Calculated properties

compound  space group  case  observed  functional  volume [Å³ per atom]
BiLiO₆Ti₂  R3  -2% biaxial strain in the (0001) plane  -  SevenNet-0 (machine-learned potential)  11.5
AgC₂KMo₂  P6̄m2  -1.5% uniaxial strain along [0001]  -  GGA-PBE  15.6
C₄HfNb₂Ta  R3m  -  -  r2SCAN meta-GGA  11.5
MoCoB  Pnma  +1% biaxial strain in the (010) plane  unstrained MoCoB (Pnma): volume = 10.26 Å³/atom (diffraction)  LAK  10.5
HfO₈Si₂Sn  Imm2  -  -  GGA-PBEsol  10.1
AgCuO  Cmcm  -  -  DFT-LDA  12.5
Al₂IrRh  P4/mmm  +2% biaxial strain in the (001) plane  -  GGA-PBEsol  13.6
Nb₅Zr  P2/m  -  -  GGA-PBE  18.8
GeNi₃PtSi₃  Pm  -  -  PET-OMat-S (machine-learned potential)  13.4
CrCuK₄S₄  I222  -  -  PET-OMat-S (machine-learned potential)  26.4
As₄GaP₄Sb₇  Pmm2  -  -  PET-OMAD-S (machine-learned potential)  23.1
GaInS₂  P6₃mc  -  -  PBE+D3(BJ)  23.8
Sn5Ge5Si2  Cm  -  -  GGA-PBE  28.0
L11 NiCu  R-3m  -  -  GGA-PBEsol  10.8
Al₃Cu  Pm3̄m  -  -  GGA-PBE  15.2
F₁₀FeMnZn₂  P2₁/c  -  -  PBE+U  13.2
rhombohedral Sb  R3̄m  +0.5% uniaxial strain along [11-20]  unstrained Sb (R-3m): volume = 29.99 Å³/atom (78 K, diffraction)  PET-MAD-S 1.6 (machine-learned potential)  31.7
A-type Lu2O3  P-3m1  +0.75% biaxial strain in the (0001) plane  unstrained Lu2O3 (I213): volume = 13.94 Å³/atom (diffraction)  GGA-PBEsol  12.7
AlAuCs₂I₆  P4/mmm  -  -  r2SCAN meta-GGA  39.8
HfSn3O8  Pmmm  -  -  GGA-PBE  12.9
Fe₆NiPt  P4/mmm  -  -  GGA-PBEsol  11.8
CuNiO₆Sr₄  Cmcm  -  -  PBE+U  15.1
Be₂Mn  P6₃/mmc  +1.6% biaxial strain in the (0001) plane  -  PET-MAD-S 1.6 (machine-learned potential)  8.4
Mg₄O₈SiSn  F4̄3m  -2.4% biaxial strain in the (001) plane  -  SevenNet-0 (machine-learned potential)  10.5
MoReS₄  P6̄m2  -  -  PBE+D3(BJ)  17.0
Hf₂S₂SeTe  Pm  -  -  PBE+D3(BJ)  24.1
trirutile Cr₂O₆W  P4₂/mnm  -  volume = 10.28 Å³/atom (diffraction)  PBE+U  11.0
CdN₂Sn  R3m  -  -  DFT-LDA  15.3
ILaS₄Ti₂  P4/mmm  -  -  SevenNet-l3i5 (machine-learned potential)  27.6
GaAlO3  Cm  +1% biaxial strain in the (100) plane  -  GGA-PBE  10.4
TaPtS4  P2/m  at 1 GPa  -  r²SCAN+D3(BJ)  19.3
Ag₂Se₄SiZn  C2  I-4 order  -  MACE-MPA-0+D3(BJ) (machine-learned potential)  23.8